{"compound": "LiTaO3", "space_group": "P4/mbm", "measured": "LiTaO3 (R3c): band gap 4.7 eV", "method": "HSE06@PBE", "calculated band gap Eg [eV]": 4.17}
{"compound": "SnCdSeTe", "space_group": "Pm", "method": "r²SCAN+rVV10", "calculated band gap Eg [eV]": 0.00}
{"compound": "La2Co3Cu3", "space_group": "Pmmm", "system": "-2.4% biaxial strain in the (001) plane", "method": "DFT (LDA)", "calculated band gap Eg [eV]": 0.00}
{"compound": "Ga4Al2PAs5", "space_group": "Cm", "system": "+3% biaxial strain in the (100) plane", "method": "DFT-r2SCAN", "calculated band gap Eg [eV]": 0.95}
{"compound": "ordered ZnS0.875Se0.125", "space_group": "P3m1", "system": "+3% uniaxial strain along [0001], other dimensions held", "method": "DFT-PBE", "calculated band gap Eg [eV]": 1.58}
{"compound": "HfSi2GeO8", "space_group": "P-1", "system": "at 12 GPa", "method": "DFT-PBEsol", "calculated band gap Eg [eV]": 2.99}
{"compound": "ordered Zr0.8Hf0.2O2", "space_group": "Immm", "method": "DFT-HSE06", "calculated band gap Eg [eV]": 5.02}
{"compound": "anatase (TiO2)", "system": "-0.8% biaxial strain in the (100) plane", "measured": "unstrained TiO2 (anatase, I41/amd): band gap 3.2 eV", "method": "B3LYP", "calculated band gap Eg [eV]": 3.79}
{"compound": "Sc2PCl", "space_group": "Fmmm", "system": "at 6 GPa", "method": "DFT-PBEsol", "calculated band gap Eg [eV]": 0.00}
{"compound": "cubic K2TeBr6", "space_group": "Fm-3m", "measured": "K2TeBr6 (P21/c): optical gap 2.17 eV (optical)", "method": "PBEsol+D3", "calculated band gap Eg [eV]": 1.85}
{"compound": "Al2NP", "space_group": "R3m", "system": "+1% uniaxial strain along [1-100], other dimensions held", "method": "DFT-HSE06", "calculated band gap Eg [eV]": 0.28}
{"compound": "CdCl2-type NiCl2", "space_group": "R-3m", "system": "-1.5% biaxial strain in the (0001) plane", "measured": "unstrained NiCl2 (R-3m): band gap 4.7 eV (single crystal, 100 K, photoconductivity)", "method": "PBE+D3(BJ)", "calculated band gap Eg [eV]": 0.97}
{"compound": "Sr2GaTaO6", "space_group": "I4/m", "method": "HSE06@PBE", "calculated band gap Eg [eV]": 6.02}
{"compound": "AlAsS2Se2", "space_group": "P-4", "system": "+2% uniaxial strain along [110], other dimensions held", "method": "HSE06@PBE", "calculated band gap Eg [eV]": 2.01}
{"compound": "V2RuCoSi2", "space_group": "R-3m", "system": "-1.5% biaxial strain in the (0001) plane, other dimensions held", "method": "LAK", "calculated band gap Eg [eV]": 0.00}
{"compound": "CaTiO3", "space_group": "Amm2", "measured": "CaTiO3 (orthorhombic, Pnma): band gap 3.6 eV", "method": "GW (G₀W₀@PBE)", "calculated band gap Eg [eV]": 4.13}